Calculated properties

When Rb2B2SeS5 in P2_1 is calculated with DFT (r2SCAN), the direction-averaged hole mass m_h (harmonic mean) is 1.475 mₑ and the RbBSe3–RbBS3 mixing energy (P21/c endmembers as reference) is -5.317 meV/atom.

When Ga3AlLu4O12 in R3 is calculated with MS2 (remark: doubtful: it includes the strain energy of another functional's geometry), the formation enthalpy is -2.97 eV per atom.

When NiPtSi2 in P4mm is calculated with DFT-PBE, the D(E) averaged from about 0.2 eV below to about 0.2 eV above E_F is 0.252 states/eV per atom.

When a Si substitutional on As (Si_As) (next to 1 B) in AlBAs2 in R3m (1/14 substitution) is calculated with DFT (LDA) (remark: doubtful), the substitution energy is 1.27 eV.

When Ta2O5 (Amm2) is measured, the band gap is 4.0 eV (powder, diffuse reflectance). When ditantalum pentoxide in Cmmm is calculated with DFT-PBEsol, the calculated lowest direct band-gap energy E_dir is 2.721 eV.

When TaTiSr2O6 in P4/mmm is calculated with DFT-PBEsol, the a is 3.967 Å, the unit-cell parameter c is 7.937 Å, the mass density is 6.647 g cm⁻³, the average nearest-neighbor distance is 2.126 Å and the average distance from Ta to its 6 nearest neighbors is 1.984 Å.

We ran DFT-PBE on a W substitutional on Hf (W_Hf) (site 1 of 3) in Hf3P2 in Pnma (1/24 substitution) and found that its D(E) averaged from about 0.4 eV below to about 0.4 eV above E_F is 0.455 states/eV per atom.

When Al4GaIn3N8 in P1 is calculated with BLYP (remark: doubtful: it includes the strain energy of another functional's geometry), the formation enthalpy is -0.84 eV per atom.

We ran HSE06@PBE on the (100) surface of CsCNO in Pnma (11.7 Å film) and found that its EA is 1.12 eV.

When the (010) surface of MgSnO2 in P21/m (5.3 Å film) is calculated with HSE06+D3(BJ), the EA is 2.76 eV.

When a neutral Ga vacancy (site 2 of 3) in GaAlN2 in Cm (24-atom cell) is calculated with DFT-PBEsol (remark: doubtful), the total spin magnetic moment of the cell is 1 μB.

When an iron palladium(11-20) slab in R-3m (6.7 Å slab) is calculated with DFT-PBEsol, the workfunction is 4.52 eV.